| compound | space group | system | method | remark | result | lab value |
|---|---|---|---|---|---|---|
| titanium tantalum molybdenum selenide (Ti2TaMoSe8) | Pmm2, no. 25 | under biaxial strain of -2.4% in the (010) plane | rev-vdW-DF2 | - | electronic density of states near the Fermi level (within about 0.4 eV) 0.526 states/eV per atom; strain energy 14.39 meV/atom; mean in-plane stress (negative in compression) -4.480 GPa | - |
| Zn2AsI | R3m, no. 160 | under biaxial strain of +1% in the (0001) plane | PET-OMat-S (machine-learned potential) | doubtful: it relaxed to a cell whose proportions differ from the given one's by over 8% | average volume per atom 31.2 Å³/atom | - |
| Ca3BiPO8 | R3m, no. 160 | - | PBEsol | - | crystal density 4.589 g/cm^3; ⟨dNN⟩ 1.873 Å; a-axis lattice constant 5.718 Å; c lattice constant 18.72 Å; mean bond length between the Bi site and its 4 nearest neighbours 1.948 Å | - |
| yttrium scandium nitride (YScN2) | P3m1, no. 156 | - | PBEsol | - | average volume per atom 12.7 Å³/atom | - |
| Mg2Hg2Se3Te | Pm, no. 6 | - | PBEsol | - | computed lowest direct band-gap energy E_dir 0.158 eV | - |
| LaCu2 intermetallic | P6/mmm, no. 191 | - | r2SCAN | - | electronic density of states near the Fermi level (within about 0.2 eV) 0.599 states/eV per atom; mean Fermi velocity ⟨vF⟩ 5.614 10⁵ m/s | - |
| GeSiO4 | C2, no. 5 | +3% [001] uniaxial strain | CHGNet 0.3.0 (machine-learned potential) | - | average volume per atom 16.9 Å³/atom | - |
| Au6CdZrSe6 | R3 | - | PBEsol | without LO-TO splitting | highest-frequency Γ mode without LO–TO splitting 235 1/cm | - |
| cesium potassium silver antimonide (Cs3KAg2Sb2) | Pm, no. 6 | under biaxial strain of -1.5% in the (001) plane | PBE | - | computed band gap Eg 1.09 eV | - |
| hafnium zirconium nitride (HfZr3N4) | P4/mmm, no. 123 | - | PET-MAD-S 1.6 (machine-learned potential) | without LO-TO splitting | highest-frequency Γ mode without LO–TO splitting 488 1/cm | - |
| lead zirconium hafnium oxide (Pb2ZrHfO6) | P4mm, no. 99 | - | PBE | - | E_f -2.51 eV per atom | - |
| HgTe (mercury(II) telluride) | P3221, no. 154 | - | PBEsol | - | mh* (harmonic average over directions) 0.619 m0; G_VRH 14.94 GPa; Hill Young's modulus EH 38.72 GPa; C11 48.07 GPa; C12 16.47 GPa; C13 25.81 GPa | HgTe (F-43m): hole mass 0.5 m_e (density-of-states), shear modulus 14.7 GPa, Young's modulus 39.4 GPa (290 K, Hill average from single-crystal stiffnesses) |
| zinc molybdenum tungsten nitride (Zn6MoWN8) | Pm, no. 6 | +1.5% equibiaxial strain in (010), other strain components zero | PBEsol | - | computed lowest direct band-gap energy E_dir 2.493 eV | - |
| Au2CuSn | Pmm2 | - | vdW-DF-cx | - | electronic density of states near the Fermi level (within about 0.2 eV) 0.287 states/eV per atom | - |
| Sn4Ge9Si3 | P3m1 | - | r2SCAN | - | average volume per atom 25.1 Å³/atom | - |
| 14H-carborundum | - | under biaxial strain of -1.5% in the (10-10) plane | PBEsol | - | c lattice constant 34.78 Å; crystal density 3.284 g/cm^3; ⟨dNN⟩ 1.870 Å; smallest first-neighbour distance of silicon 1.869 Å; longest center-to-vertex distance in the Si coordination polyhedron 1.885 Å; εzz (z normal to the (10-10) plane) 0.570 % | unstrained SiC (P3m1): a = 3.08, c = 35.277 Å (diffraction); unstrained SiC (hexagonal, P63mc): density 3.16 g/cm³ |